Calculated properties

According to HSE06, CdHg₃MgTe₅ [R3m, No. 160] (P = 1.5 GPa) has a change in volume of -3.424 %.

According to PET-OMat-S (machine-learned potential), Fe3Ni [Cmmm] has a volume of 11.4 Å³ per atom.

At the r2SCAN level, KIBr2 [R-3m] shows a mean electron mass of 0.72 electron masses.

At the PBEsol+DMFT level, FeAuSb₄ [P2/m, No. 10] shows a largest lasting moment of a d shell in the paramagnet of 0.396 μB, a largest instantaneous moment of a d shell of 1.667 μB and a mass enhancement of the quasiparticles of 1.340.

According to BEEF-vdW, FeAg₈ [I4/mmm, No. 139] has a net moment of 0.32 μB per atom.

According to PBEsol, Mn₃AsCl₂Br [Pm, No. 6] (-1.5% (010) biaxial strain) has a density of states within about 0.2 eV of the Fermi level of 0.642 states/eV per atom, a spin polarisation near the Fermi level of -87.45 % and a largest spin moment on one atom of 4.299 μB.

At the PBEsol+SOC level, Fe₂InSi [P4/mmm, No. 123] (spin-unpolarized) (remark: doubtful: the average over energy may be far from the value at the Fermi level itself, and can even change the other way) shows a density of states within about 0.4 eV of the Fermi level of 1.190 states/eV per atom.

According to r2SCAN, V₄CuNi₃ [Fmm2, No. 42] (+0.75% (001) biaxial strain) has a longest distance from Cu to its first shell of neighbours of 2.646 Å and a strain normal to the (001) plane of -0.616 %.

According to TM, MgCd₆Se₅Te₂ [R3m, No. 160] (remark: doubtful: it includes the strain energy of another functional's geometry) has an energy of formation of -0.53 eV per atom.

At the MACE-MPA-0 (machine-learned potential) level, Fe₂CoNi [P4/mmm, No. 123] ((110)-plane biaxial strain: -4.5%, cell clamped out of plane) shows an energy relative to the unstrained cell of 72.04 meV/atom and a mean in-plane stress, positive in tension of -24.51 GPa.

According to TM, TiAg₃ [I4/mmm, No. 139] has a volume of 16.6 Å³ per atom.

At the HSE06 level, AgAlSe₂ [P4̄m2, No. 115] (+1.5% (001) biaxial strain) shows a volume of 25.0 Å³ per atom. When unstrained AgAlSe2 (I-42d) is measured, the volume is 23.83 Å³/atom (diffraction).

According to r2SCAN, Fe₅Si [P6̄2m, No. 189] has a net moment of 1.95 μB per atom.

At the HSE06 level, Mg3Nb6O11 [P-3m1] (-1.5% biaxial strain in the (0001) plane) shows a lattice constant a of 5.933 Å, a lattice constant c of 7.523 Å, a density of 5.838 g/cm³, a mean distance to the nearest neighbour of 2.023 Å, a shortest distance from O to its first shell of neighbours of 1.960 Å and a longest distance from O to its first shell of neighbours of 2.199 Å. Measurements on unstrained Mg3Nb6O11 (P-3m1) find a = 6.042, c = 7.468 Å (diffraction).

At the PBEsol level, Rb₂TiWN₄ [I4̄, No. 82] (-1% (001) biaxial strain) shows a mean electron mass of 0.58 electron masses.

According to r2SCAN, Co2Pt2Cu3 [C2/m] (+1.5% biaxial strain in the (001) plane, other dimensions held) has a density of states within about 0.2 eV of the Fermi level of 0.621 states/eV per atom, a spin polarisation near the Fermi level of -49.60 % and a largest spin moment on one atom of 2.021 μB.

At the r2SCAN level, MgCdHg₂Te₄ [I4̄m2, No. 119] shows a density of 7.707 g/cm³, a mean distance to the nearest neighbour of 2.988 Å, a lattice constant a of 5.977 Å, a lattice constant c of 12.65 Å and a mean distance from the Hg site to its 6 nearest neighbours of 3.096 Å.

According to r²SCAN+rVV10, SO₃ [P4̄2₁c, No. 114] (P = 4 GPa) has a mean electron mass of 0.71 electron masses.

According to SevenNet-l3i5 (machine-learned potential), W3CrO12 [I4mm] has a lowest optical phonon at the zone centre (negative if imaginary) of -349.1 cm⁻¹.

At the HSE06 level, LiCu₃ [Pm3̄m, No. 221] shows an energy of formation of -0.02 eV per atom.

At the PBEsol level, IrRu4Ni3 [P2/m] shows a lowest optical phonon at the zone centre (negative if imaginary) of 75.02 cm⁻¹.

At the r2SCAN level, Tl₂HCl [P4/mmm, No. 123] shows a calculated band gap of 0.69 eV.

According to r2SCAN, KYO₂ [P6₃/mmc, No. 194] (P = 10 GPa) has an elastic constant C33 of 203.0 GPa, an elastic constant C44 of 53.10 GPa, a Poisson's ratio (Hill average) of 0.284, a longitudinal speed of sound in a polycrystal of 6.972 km/s, a transverse speed of sound in a polycrystal of 3.832 km/s and an elastic Debye temperature of 520.1 K.

According to MACE-MPA-0 (machine-learned potential), CrFe₃PtNi [Pm, No. 6] has a shear modulus (Hill average) of 45.79 GPa, a Young's modulus (Hill average) of 125.0 GPa, a Poisson's ratio (Hill average) of 0.365, a longitudinal speed of sound in a polycrystal of 4.530 km/s, a transverse speed of sound in a polycrystal of 2.087 km/s and an elastic Debye temperature of 302.0 K.

According to PET-OMat-S (machine-learned potential), Fe₂InSe₂ [I4/mmm, No. 139] has a volume of 20.5 Å³ per atom.

According to MS1, Fe4CoPd3 [P4/mmm] (remark: doubtful: it includes the strain energy of another functional's geometry) has an energy of formation of -0.16 eV per atom.

According to r2SCAN, Zr₃Ir₂PdGaAl₂ [Amm2, No. 38] has a reflectance at 589 nm of 53.98 %, a refractive index at 589 nm of 3.923, an extinction coefficient at 589 nm of 3.141, a refractive index at 193 nm of 1.312 and an extinction coefficient at 193 nm of 2.332.

According to PBEsol, TiAlCr₂N₄ [Pmm2, No. 25] (P = 4.5 GPa) has a volume of 8.6 Å³ per atom.

At the revPBE0 level, stannite Cu₂ZnGeS₄ [I4̄2m, No. 121] shows a calculated smallest direct gap of 2.397 eV and a median energy of the optical transitions of 7.272 eV. When it is measured, the band gap is 2.25 eV (stannite, 300 K, direct).

At the BEEF-vdW level, Y₄AlP₅ [I4/m, No. 87] shows a density of states within about 0.2 eV of the Fermi level of 0.083 states/eV per atom.

At the PBEsol level, PtCuNi [P3m1, No. 156] (remark: doubtful) shows a net moment of 0.17 μB per atom.

According to LDA, Co₄PdFe [Pmm2, No. 25] has a Poisson's ratio (Hill average) of 0.314, a longitudinal speed of sound in a polycrystal of 6.192 km/s, a transverse speed of sound in a polycrystal of 3.227 km/s and an elastic Debye temperature of 483.6 K.